First-principles data

Task: estimate the r2SCAN with spin–orbit coupling result for Ag<sub>2</sub>CuPSe<sub>4</sub> (I-4) (remark: The undoped crystal's own electrons and holes change the coefficient by 10 μV/K or more up to 10¹⁸ per cm³ at 600 K and up to 10¹⁹ at 900 K, and the second set's often at heavier doping and lower temperature too. Those values, of which some even have their sign reversed, hang on the gap, and on giving electrons and holes the same relaxation time. r2SCAN usually makes a gap too narrow. HSE06 gives these bands a gap of 1.22 eV).
Answer: intrinsic conductivity per unit relaxation time (σ/τ) at T = 600 K 0.025 ×10¹⁸ per Ω m s and intrinsic conductivity per unit relaxation time (σ/τ) at T = 900 K 0.29 ×10¹⁸ per Ω m s

Task: estimate the r2SCAN+rVV10 result for C<sub>12</sub>H<sub>8</sub>S<sub>4</sub> (P-1).
Answer: vibrational Helmholtz free energy at 50 K 188 meV atom⁻¹, vibrational Helmholtz free energy at 100 K 187 meV atom⁻¹, vibrational Helmholtz free energy at 200 K 181 meV atom⁻¹, vibrational Helmholtz free energy at 298 K 171 meV atom⁻¹, vibrational Helmholtz free energy at 600 K 120 meV atom⁻¹ and vibrational Helmholtz free energy at 1000 K 14 meV atom⁻¹

Task: estimate the r2SCAN meta-GGA result for ScSbO<sub>3</sub> (R3m).
Answer: electron Fröhlich parameter α<sub>e</sub> 1.53, polaron binding energy E<sub>pol</sub> (electron) 116 meV, polaron effective mass m*<sub>p</sub> (electron) 0.82 m_0 and ⟨ħω_LO⟩ 74 meV

Q: What does HSE06 with spin–orbit coupling give for electron carriers in MoO<sub>3</sub> (Pc)?
A: The thermopower at 300 K for a doping level of 1e+18 cm⁻³ is -632 μV K⁻¹, the thermopower at 300 K for a doping level of 1e+19 cm⁻³ is -435 μV K⁻¹, the thermopower at 300 K for a doping level of 1e+20 cm⁻³ is -244 μV K⁻¹ and the thermopower at 300 K for a doping level of 1e+21 cm⁻³ is -87 μV K⁻¹.

Q: What does r2SCAN and PBEsol+U give for BiGaCr2S6 (P21/m)?
A: The ion-clamped dielectric constant is 10.0, the lattice contribution to the permittivity ε<sub>latt</sub> is 7.35, the index of refraction is 3.17, the linear birefringence is 0.330, the reflectance in the transparent region below the gap is 0.271 and the electronic polarizability α<sub>e</sub> is 36.9 Å³ per formula unit.

Q: What does r2SCAN meta-GGA give for MnP-type PdGe (Pnma)?
A: The superconducting transition temperature for μ* = 0.10 is 0.11 K and the superconducting transition temperature for μ* = 0.16 is 0.00 K.

Task: estimate the r2SCAN and r2SCAN+rVV10 result for K<sub>2</sub>SnCl<sub>6</sub> (P2<sub>1</sub>/c).
Answer: static dielectric constant 5.6

Task: estimate the r2SCAN meta-GGA result for Y<sub>6</sub>WO<sub>12</sub> (R-3).
Answer: average on-site force constant of Y 241 N/m, average on-site force constant of W 542 N/m and average on-site force constant of O 191 N/m

Task: estimate the r2SCAN meta-GGA result for Pr<sub>2</sub>Te<sub>4</sub>O<sub>11</sub> (C2/c) (temp. 600 K).
Answer: phonon thermal conductivity (κ<sub>ph</sub>) 1.2 W/(m·K), isotopically pure κ<sub>ph</sub> 1.2 W/(m·K), lattice thermal conductivity at a grain size of 100 nm 1.1 W/(m·K), lattice component of thermal diffusivity 0.50 mm²/s, volumetric heat capacity at constant volume 2.46 MJ/(m³ K) and heat-capacity-weighted mean anharmonic linewidth relative to frequency (%) 6.2

Q: What does r2SCAN with spin–orbit coupling give for mobile holes (h⁺) in ordered Cd<sub>0.5</sub>Zn<sub>0.5</sub>Se (R3m)?
A: The thermopower at 300 K for a doping level of 1e+18 cm⁻³ is 430 μV K⁻¹, the thermopower at 300 K for a doping level of 1e+19 cm⁻³ is 247 μV K⁻¹, the thermopower at 300 K for a doping level of 1e+20 cm⁻³ is 123 μV K⁻¹ and the thermopower at 300 K for a doping level of 1e+21 cm⁻³ is 45 μV K⁻¹.

Task: estimate the r2SCAN meta-GGA result for LiHoW2O8 (P2/c).
Answer: ω<sub>max</sub> 935 1/cm, highest LO phonon frequency at Γ 935 1/cm, average phonon frequency 382 1/cm, T<sub>D</sub> derived from the average phonon frequency 733 K, widest gap in the phonon density of states 18 1/cm and vibrational zero-point energy 71.1 meV atom⁻¹

Q: What does r2SCAN with spin–orbit coupling give for electron carriers in ZnSiAsP (I2<sub>1</sub>2<sub>1</sub>2<sub>1</sub>)?
A: The thermopower at 300 K for a doping level of 1e+18 cm⁻³ is -446 μV K⁻¹, the thermopower at 300 K for a doping level of 1e+19 cm⁻³ is -254 μV K⁻¹, the thermopower at 300 K for a doping level of 1e+20 cm⁻³ is -107 μV K⁻¹ and the thermopower at 300 K for a doping level of 1e+21 cm⁻³ is -31 μV K⁻¹.

Q: What does r2SCAN meta-GGA give for BaSbF<sub>5</sub> (Pbcm) (temp. 300 K)?
A: The median mean free path of heat-carrying phonons is 8.7 nm, the median speed of heat-carrying phonons is 1.7 km s⁻¹ and the median lifetime of heat-carrying phonons is 4.6 ps.

Q: What does HSE06 with spin–orbit coupling give for mobile holes (h⁺) in LiAlB<sub>14</sub> (Imma)?
A: The thermopower at 900 K for a doping level of 1e+18 cm⁻³ is 717 μV K⁻¹, the thermopower at 900 K for a doping level of 1e+19 cm⁻³ is 519 μV K⁻¹, the thermopower at 900 K for a doping level of 1e+20 cm⁻³ is 326 μV K⁻¹ and the thermopower at 900 K for a doping level of 1e+21 cm⁻³ is 147 μV K⁻¹.

Task: estimate the r2SCAN meta-GGA result for NaSi<sub>2</sub>O<sub>4</sub>(OH)·H<sub>2</sub>O (Fdd2).
Answer: ion-clamped dielectric constant 2.29, lattice contribution to the permittivity ε<sub>latt</sub> 2.74, index of refraction 1.51, linear birefringence 0.025, reflectance in the transparent region below the gap 0.042 and electronic polarizability α<sub>e</sub> 9.25 Å³ per formula unit
Measurements on NaSi2O4(OH)·H2O (Fdd2) find a refractive index of 1.494 (at 589 nm, least principal value).

Q: What does r2SCAN meta-GGA give for AuOCl (R-3) (temp. 600 K)?
A: The frequency at 50% cumulative lattice thermal conductivity for 100 nm grains is 32 1/cm and the frequency at 90% cumulative lattice thermal conductivity for 100 nm grains is 94 1/cm.